DFT results

Q: What does r2SCAN with spin–orbit coupling give for GaMgFrF6 (#74)?
A: The r2SCAN gap with the coupling is 6.63 eV.

Task: estimate the r2SCAN with spin–orbit coupling result for Rh2CaP2 (#154).
Answer: r2SCAN gap with the coupling 0.16 eV

Q: What does r2SCAN with spin–orbit coupling give for Na3MoO3F3 (R3)?
A: The r2SCAN gap with the coupling is 4.42 eV.

Task: estimate the r2SCAN with spin–orbit coupling result for LaF3 (#165).
Answer: r2SCAN gap with the coupling 6.96 eV
As measured, it has a band gap of 9.7 eV.

Task: estimate the r2SCAN with spin–orbit coupling result for Ba5SiBi2 (#62).
Answer: r2SCAN gap with the coupling 0.53 eV

Task: estimate the r2SCAN with spin–orbit coupling result for Mg2SrBr6 (#162).
Answer: r2SCAN gap with the coupling 4.95 eV

Q: What does r2SCAN with spin–orbit coupling give for C8H7FO2 (#14)?
A: The r2SCAN gap with the coupling is 2.69 eV.

Q: What does r2SCAN with spin–orbit coupling give for VBiPbO5 (#2)?
A: The r2SCAN gap with the coupling is 2.99 eV.

Q: What does r2SCAN with spin–orbit coupling give for C13H13BrN2O2 (#4)?
A: The r2SCAN gap with the coupling is 3.62 eV.

Q: What does r2SCAN with spin–orbit coupling give for Ga2TlNaCl8 (#148)?
A: The r2SCAN gap with the coupling is 5.11 eV.

Task: estimate the r2SCAN with spin–orbit coupling result for IrTlCl6 (#5).
Answer: r2SCAN gap with the coupling 1.30 eV

Q: What does r2SCAN with spin–orbit coupling give for SnMgCs2S4 (#82)?
A: The r2SCAN gap with the coupling is 3.07 eV.

Q: What does r2SCAN with spin–orbit coupling give for ZnK2Te2 (#72)?
A: The r2SCAN gap with the coupling is 2.14 eV.
Experimentally, it has a band gap of 3.0 eV (powder, optical).

Q: What does r2SCAN with spin–orbit coupling give for V2UO8 (#62)?
A: The r2SCAN gap with the coupling is 2.30 eV.

Q: What does r2SCAN with spin–orbit coupling give for CaBr2·6H2O (#150)?
A: The r2SCAN gap with the coupling is 4.60 eV.

Task: estimate the r2SCAN with spin–orbit coupling result for SrSnTeO6 (P-31c).
Answer: r2SCAN gap with the coupling 3.51 eV